First-principles data

Q: What does DFT (r2SCAN) give for TiNb3S6 (space group P6322)?
A: The shear modulus is 71 GPa and the Young's modulus is 170 GPa.

Q: What does perturbation theory (r2SCAN) give for orthorhombic Ba₃NbAs₃O (space group Pnma)?
A: The electronic permittivity, as AMSET was given it is 7.0.

Q: What does DFT (PBEsol) give for tetragonal ScNi₂Si₂ (space group I4/mmm)?
A: The phonon-limited resistivity at 300 K is 15.2 μΩ cm.

Q: What does r2SCAN+U give for alpha-Fe₂SiO₄?
A: The formation energy is -2.20 eV per atom.
Experiment gives Fe2SiO4 (Pnma) a formation enthalpy of -2.129 eV/atom (298 K).

Task: estimate the DFT (r2SCAN) result for Ba6ZrO8 (space group Fm-3m).
Answer: formation energy -2.99 eV per atom

Q: What does hybrid DFT (HSE06) give for rhombohedral Hg₄ZnSe₅ (space group R3m)?
A: The computed least direct gap is 0.10 eV.

Q: What does a calculation of the electrons' pair interaction (RPA screening on LDA's bands) give for B2 CoAl?
A: The screened Coulomb repulsion μ is 0.25.

Task: estimate the Meep, on r2SCAN+rVV10 with the gap of HSE06 result for chalcopyrite ZnGeP₂.
Answer: wire-grid extinction ratio at 193 nm 23.7 dB and wire-grid transmittance at 193 nm 37 %

Task: estimate the DFT (PBEsol) result for V2NH (space group R-3m).
Answer: bulk modulus 271 GPa

Task: estimate the DFT (r2SCAN) result for the (100) surface of Bi24V2O41 (space group P222).
Answer: surface energy 0.67 J/m²

Task: estimate the r2SCANh result for BaSr3Ti4O12 (space group P4/mmm).
Answer: computed band gap with spin-orbit coupling 3.05 eV, density 5.41 g/cm³ and energy above competing phases 4 meV/atom
In experiments on Ba0.25Sr0.75TiO3 (alloy, Pm-3m), the band gap is 3.4 eV (film, UV-vis spectrophotometry).

Task: estimate the TASK result for tetragonal KSr₂TaO₅ (space group I4/mcm).
Answer: computed excess of the least direct gap over the band gap in TASK 0.00 eV

Task: estimate the DFT (r2SCAN) result for tetragonal SrRh₂P₂ (space group I4/mmm).
Answer: phonon-limited resistivity at 300 K along the best direction in r2SCAN 34.40 μΩ cm, ratio of the highest to the lowest resistivity by direction in r2SCAN 1.30, phonon-limited resistivity at 77 K by Ziman's formula in r2SCAN 5.83 μΩ cm, rise of the phonon-limited resistivity with temperature at 300 K 0.370 % per K, Drude lifetime of the electrons at 300 K in r2SCAN 6.9 fs and plasma energy in r2SCAN 4.35 eV

Task: estimate the DFT (r2SCAN) result for the (122) surface of CdInSbTe (space group Pmn21).
Answer: surface energy 0.36 J/m²

Task: estimate the DFT (r2SCAN) result for hexagonal MnCu₄In (space group P6₃mc).
Answer: shear modulus 47 GPa and Young's modulus 126 GPa

Task: estimate the hybrid DFT (HSE06) result for cubic Hg₆Sb₅Br₇ (space group Pa-3).
Answer: computed band gap 1.94 eV